Simulation summary

r²SCAN+SOC gives TaTiW8 in P-1 a volume of 16.0 Å³ per atom.
PBEsol gives HgAlInSe4 in I-4 a volume of 27.1 Å³ per atom.
PBEsol gives RbNCO in #160 a volume of 22.6 Å³ per atom.
MS1 gives Mn2GaC MAX phase in P63/mmc a volume of 11.2 Å³ per atom.
PET-OMat-S (machine-learned potential) gives IrLaSi₃ in #107 a volume of 18.3 Å³ per atom. When it is measured, the volume is 18.04 Å³/atom (diffraction).
PBE0 predicts that ZnMgTlBO₃Br₂ in #146 has a volume of 23.6 Å³ per atom.
MACE-MPA-0 (machine-learned potential) gives Co₄MnSc in #216 a volume of 13.1 Å³ per atom.
r2SCAN predicts that AlBa₂O₃Br in #129 has a volume of 18.6 Å³ per atom.
PBEsol gives W2Ru2CuAl3 in P4mm a volume of 14.4 Å³ per atom.
optB88-vdW gives Cd₂SrAs₂ in #166 a volume of 27.6 Å³ per atom.
HSE06 gives AgLa₂NaTe₄ in #10 a volume of 33.1 Å³ per atom.
rSCAN predicts that Mg₂CdO₃ in #164 has a volume of 10.5 Å³ per atom.
PET-MAD-S 1.6 (machine-learned potential) predicts that CdNa₂F₆ in #225 has a volume of 13.8 Å³ per atom.
HSE06 gives SbGa₂NAs₂ in #44 a volume of 20.7 Å³ per atom.
PBEsol gives Hg₂SeTe in #160 a volume of 31.6 Å³ per atom.
MS0 gives SiSn in #51 a volume of 26.8 Å³ per atom.
r2SCAN gives Cd₂MgTe₃ in #164 a volume of 27.6 Å³ per atom.
PET-OMat-S (machine-learned potential) predicts that LuFCl₂ in #15 (under 8 GPa) has a volume of 17.7 Å³ per atom.
r2SCAN predicts that HfBi₂CaO₆ in #146 has a volume of 15.0 Å³ per atom.
PET-OMAD-S+D3(BJ) (machine-learned potential) predicts that K₃OBr in #127 has a volume of 25.8 Å³ per atom.
LDA predicts that Zn₃Ag₆Au₂Cd in #12 has a volume of 15.7 Å³ per atom.
r2SCAN predicts that TiCu₂Ag₂S₄ in #121 has a volume of 19.8 Å³ per atom.
PBEsol gives MnCaSe₂O₈ in #12 a volume of 14.0 Å³ per atom.
rSCAN gives Pd₂ZrMg in #225 a volume of 17.3 Å³ per atom.